Computed values

1. GaAl₃Fe₂ (space group Fd3̄m): HISS mean atomic volume 13.0 Å^3/atom
2. AlMn₃Ta₂ (space group Cmmm), (001)-plane biaxial strain: -1.2%: MACE-MPA-0 (machine-learned potential) mean atomic volume 13.7 Å^3/atom
3. C₁₆H₁₁ClO (space group P1), +2.25% axial strain along [010] at fixed cross-section: r2SCAN+rVV10 computed lowest direct bandgap 2.386 eV
4. C16H11BrO (space group P1): PBE0-1/3 computed band gap 4.31 eV
5. Ti2MnF9 (space group P-3m1): r2SCAN magnetization M 0.50 Bohr magnetons per atom
6. SrHg₄As₂ (space group R3̄m), -2.4% [112̄0] uniaxial strain: PBEsol (remark: doubtful) strain energy 1.203 meV per atom
7. Li₂Mg₂Sr₃As₄ (space group P3̄m1): r2SCAN0 computed lowest direct bandgap 2.997 eV
8. PdMnO₄ (space group C2/m): mBJ largest atomic spin magnetic moment 2.561 Bohr magnetons
9. Al₂MgO₄ spinel, -1.5% [111] uniaxial strain: r2SCAN reflectivity at 589 nm 6.509 %, refractive index at a wavelength of 589 nm 1.685, optical extinction coefficient at a wavelength of 589 nm 0.000, refractive index at a wavelength of 193 nm 1.982, optical extinction coefficient at a wavelength of 193 nm 0.085 [observed: unstrained Al2MgO4 (Fd-3m): refractive index = 1.718 (powder, at 589 nm, grain immersion)]
10. Y8Au (space group P-62m): PBEsol+SOC mean density of states in a window of roughly ±0.2 eV centred on EF 1.152 states/eV per atom
11. CoNiMo₂ (space group P4/mmm): BLYP (remark: doubtful) computed band gap 0.00 eV
12. CaMgZnSi2 (space group I-4m2): r2SCAN formation enthalpy -0.33 eV/atom
13. Sn₂FeBa₃O₉ (space group P3̄m1), at 10 GPa: MACE-MPA-0 (machine-learned potential) mean atomic volume 13.3 Å^3/atom
14. RbNa2VO4 (space group I-42m): HSE06 mean atomic volume 16.0 Å^3/atom
15. Al₂InScO₆ (space group P3̄m1): PBEsol B0 202 GPa
16. CoZrHf₂ (space group Cmc2₁), -1.6% [100] uniaxial strain: PET-MAD-S 1.6 (machine-learned potential) strain energy 2.131 meV per atom, uniaxial stress σ (positive in tension) -2.215 GPa